Simulation summary

Q: What does DFT (r2SCAN) give for Bi2W3O10(TeO3)2 in C2/c?
A: The bulk modulus is 57 GPa.

Task: estimate the r2SCAN+rVV10 result for C$_6$H$_9$F$_6$NdO$_9$ in P-1, No. 2.
Answer: bulk modulus 22 GPa

Q: What does DFT (r2SCAN) give for Ag$_3$RbS$_2$ in C2/m, No. 12?
A: The bulk modulus is 36 GPa.

Q: What does DFT (r2SCAN) give for Ba3SrF8 in I4/mmm?
A: The bulk modulus is 64 GPa.

Task: estimate the DFT (r2SCAN) result for Ag$_3$Pd$_3$Sc$_2$ in P6$_3$/mmc, No. 194.
Answer: bulk modulus 129 GPa

As measured, Ni (fcc, Fm-3m) has a bulk modulus of 180 GPa (approximate value).
Q: What does DFT (r2SCAN) give for Ni in R-3m?
A: The bulk modulus is 213 GPa.

Q: What does DFT (r2SCAN) give for Ag$_4$CuY$_5$ in P4/mmm, No. 123?
A: The bulk modulus is 73 GPa.

Task: estimate the DFT (r2SCAN) result for Sn6NiTm2 in Cmmm.
Answer: bulk modulus 71 GPa

Q: What does DFT (r2SCAN) give for Zr$_3$S$_4$ in Cmmm, No. 65?
A: The bulk modulus is 103 GPa.

Q: What does DFT (r2SCAN) give for Al$_2$Pt$_8$Ni in C2/m, No. 12?
A: The bulk modulus is 230 GPa.

Q: What does DFT (r2SCAN) give for In$_4$AuIr$_2$ in R-3m, No. 166?
A: The bulk modulus is 101 GPa.

As measured, CuCaO2 (P4/mmm) has a bulk modulus of 96 GPa.
Task: estimate the DFT (r2SCAN) result for CuCaO$_2$ in Cmcm, No. 63.
Answer: bulk modulus 116 GPa

Task: estimate the DFT (r2SCAN) result for Zr3Co2RuGa3 in P-62m.
Answer: bulk modulus 151 GPa

Q: What does DFT (r2SCAN) give for Hg$_2$GeSiP$_4$ in I-4, No. 82?
A: The bulk modulus is 80 GPa.

Q: What does r2SCAN+rVV10 give for (NH$_4$)$_2$Zn(H$_2$P$_2$O$_7$)$_2$·2H$_2$O in P-1, No. 2?
A: The bulk modulus is 25 GPa.

Q: What does DFT (r2SCAN) give for AgAsSeS in Pm, No. 6?
A: The bulk modulus is 41 GPa.

Task: estimate the r2SCAN+rVV10 result for SnAlCuSe$_4$ in I-4, No. 82.
Answer: bulk modulus 42 GPa

Q: What does r2SCAN+rVV10 give for C9H9FN2O in P-1?
A: The bulk modulus is 16 GPa.

Q: What does r2SCAN+U give for MoCdLiF$_6$ in P-31c, No. 163?
A: The bulk modulus is 72 GPa.

Task: estimate the DFT (r2SCAN) result for Mn$_2$V$_6$Ti in C2/m, No. 12.
Answer: bulk modulus 205 GPa

Q: What does r2SCAN+rVV10 give for La2Ga2Te in R-3m?
A: The bulk modulus is 64 GPa.

Q: What does DFT (r2SCAN) give for Sr2Mg6Sn3 in P-62m?
A: The bulk modulus is 38 GPa.

Q: What does DFT (r2SCAN) give for RuTa$_8$ in I4/mmm, No. 139?
A: The bulk modulus is 216 GPa.

Q: What does DFT (r2SCAN) give for RhNiLaSi$_2$ in P4/nmm, No. 129?
A: The bulk modulus is 139 GPa.

Q: What does DFT (r2SCAN) give for Sn$_4$Pt$_2$Rh in C2/m, No. 12?
A: The bulk modulus is 99 GPa.

Task: estimate the DFT (r2SCAN) result for NiHfSc in Pnma, No. 62.
Answer: bulk modulus 108 GPa

Q: What does DFT (r2SCAN) give for Ag$_4$Y$_3$Sr in P4/mmm, No. 123?
A: The bulk modulus is 59 GPa.

Q: What does DFT (r2SCAN) give for RhMoV in P4/nmm, No. 129?
A: The bulk modulus is 236 GPa.

Task: estimate the DFT (r2SCAN) result for Tl$_2$PdEu in Cmcm, No. 63.
Answer: bulk modulus 54 GPa

Task: estimate the DFT (r2SCAN) result for In$_2$Mg$_3$Sr$_2$ in C2/m, No. 12.
Answer: bulk modulus 33 GPa

Q: What does DFT (r2SCAN) give for RuLaSi$_2$ in P2$_1$/m, No. 11?
A: The bulk modulus is 125 GPa.

Q: What does DFT (r2SCAN) give for Zn$_4$Pt$_5$Pd$_4$ in I4/m, No. 87?
A: The bulk modulus is 198 GPa.